When unstrained NiSi (Pnma) is measured, the volume is 12.09 Å³/atom (diffraction). MnP-type NiSi (space group Pnma) (+2% uniaxial strain along [001]) was studied in PBE, where its volume equals 12.3 A^3/atom. Within rev-vdW-DF2, AlB4N4As (space group Cm) is found to have a mean bond length between the As site and its 3 nearest neighbours of 2.067 angstrom. Within PBE+D3(BJ), TiZrHf2S8 (space group P2/m) ([010] axis strained uniaxially by +1.5%) is found to have a volume of 21.1 A^3/atom. Within LDA, AgMo (space group Cmmm) is found to have a ΔH_f of 0.44 eV/atom.